The (101) surface of tetragonal CaCo2As2 in I4/mmm (11.2 Å thick layer) was studied in DFT (LDA) (remark: doubtful: it includes the strain energy of another functional's geometry), where its specific surface energy equals 1.30 J m-2.
Within DFT-PBEsol, the (110) surface of chalcopyrite copper indium diselenide (6.1 Å thick layer) is found to have an ionization energy of 5.16 eV. As measured, CuInSe2 (I-42d) has an ionisation energy of 5.65 eV (single crystal, (011) face, photoelectron spectroscopy).
Within DFT-PBEsol, the (100) surface of tetragonal lanthanum silver oxysulfide in P4/nmm (8.1 Å thick layer) is found to have an electron affinity χ of 2.84 eV.
Within PET-OMAD-S (machine-learned potential), monoclinic CsBSe3 in P2_1/c is found to have a ΔH_f of -0.58 eV/atom.
A 2D sheet of BiSb3Te6 was studied in DFT-PBE, where its ionization energy equals 5.11 eV.
Within EAM (force field), orthorhombic CoPd2Ni in Pmm2 is found to have a min. optical phonon freq. at Γ (imag. as negative) of 107.0 cm⁻¹.
Within DFT-r2SCAN, Pb substituting for Cu in CuGaSiO4 in Cc (1 in 6) is found to have a unit-cell parameter a of 6.050 Å, a b-axis length of 10.65 Å, a c lattice constant of 5.701 Å, a mean dopant-site bond length (CN = 3) of 2.368 Å and a change in average atomic volume of 4.048 %.
Within PET-OMat-S (machine-learned potential), hexagonal TaW2Mo2N5 in P-6m2 is found to have a bulk elastic modulus of 348 GPa.